First-principles data

formula & symmetry & case & experiment & method & remark & result \\
\hline
rhombohedral Cl$_{8}$Mn$_{3}$Na$_{2}$ & #166 & - & - & HLE17 & - & largest spin moment on one atom 4.617 μB \\
6H-Ba$_{4}$O$_{9}$Ta$_{2}$ & #176 & Br replacing O (Br$_{\mathrm{O}}$) (4-fold site), substitution level 1/18 & - & TASK & doubtful: differences from other cells or methods may come from unequal k-meshes, smearings or other settings & largest spin moment on one atom 0.609 μB \\
monoclinic MnO$_{4}$Ti & #14 & - & - & BEEF-vdW & - & largest spin moment on one atom 2.607 μB \\
Fe2P2O7 & C2/m & (010) surface, 12.0 Å film & - & r2SCAN & - & largest spin moment on one atom 3.703 μB \\
monoclinic H$_{2}$MnO$_{5}$P & #15 & - & - & PBEsol+U & not the ground state & largest spin moment on one atom 3.837 μB \\
rhombohedral CaIrO$_{3}$ & #148 & (0001) facet, 4.8 Å slab & - & HSE06 & - & largest spin moment on one atom 0.540 μB \\
rhombohedral LaNiO$_{3}$ & #167 & (11$\bar{2}$0) facet, 5.4 Å slab & - & HSEsol & - & largest spin moment on one atom 0.935 μB \\
tetragonal Ag$_{11}$Nb$_{4}$S$_{16}$Zn & #121 & - & - & r2SCAN+D3(BJ)-ATM & - & largest spin moment on one atom 0.286 μB \\
monoclinic O$_{8}$Ru$_{3}$Sr$_{2}$ & #12 & (110) facet, 16.2 Å slab & - & r2SCAN & - & largest spin moment on one atom 1.309 μB \\
rhombohedral AcFeO$_{6}$Pb$_{2}$ & #146 & - & - & PBEsol+SOC & - & largest spin moment on one atom 3.936 μB; largest orbital moment on one atom, in size 0.018 μB \\
orthorhombic AlNiO$_{4}$Sc & #74 & - & - & LDA & not the ground state & largest spin moment on one atom 1.490 μB \\
rutile O$_{2}$V & #136 & (110) facet, 12.8 Å slab & - & HSE06 & - & largest spin moment on one atom 0.899 μB \\
rhombohedral O$_{3}$V$_{2}$ & - & (11$\bar{2}$0) facet, 9.5 Å slab & - & HISS & - & largest spin moment on one atom 1.693 μB \\
beta-Er$_{2}$O$_{7}$Si$_{2}$ & - & - & ordered moment = 6.61 μB (for Er, at 0.32 K, by neutron diffraction, on a powder) & mTASK & - & largest spin moment on one atom 2.881 μB \\
monoclinic Ba$_{2}$CoO$_{7}$Si$_{2}$ & - & - & - & MGGAC & - & largest spin moment on one atom 2.724 μB \\
orthorhombic Cl$_{10}$K$_{4}$ORe$_{2}$ & #69 & Al replacing Re (Al$_{\mathrm{Re}}$), substitution level 1/4 & - & PBEsol & not the ground state; doubtful: differences from other cells or methods may come from unequal k-meshes, smearings or other settings & largest spin moment on one atom 0.458 μB \\